simple cubic bismuth (Pm-3m) by GGA-PBE → volume 35.1 Å³ per atom [experiment: Bi (R-3m): volume = 35.38 Å³/atom (diffraction)]
VMoSe4 (Pc), at the lattice parameters of ZrVSe4 by LDA → density of states within about 0.4 eV of the Fermi level 0.803 states/eV per atom, spin polarisation near the Fermi level 27.78 %, largest spin moment on one atom 1.550 μB
Fe2CoNi2 (R-3m) by GGA-PBE → net magnetic moment 1.57 μB per atom
Ru5Nb2Ta2Ti (P4/mmm) by r²SCAN → volume 15.6 Å³ per atom
ordered GeTe0.5Se0.5, 2D form, uniaxially strained by +1% along a shortest lattice vector by HSE06@PBE → calculated band gap 1.19 eV
HfZrO4 (P-4m2), at 3 GPa by GW (G0W0@PBEsol) → calculated band gap 5.99 eV
ReMoW2Se8 (Pm), under uniaxial strain of +2.4% in the [100] direction by optB88-vdW → volume 22.1 Å³ per atom
Ga3In3Se5Te (Cm) by HSEsol → calculated smallest direct gap 1.086 eV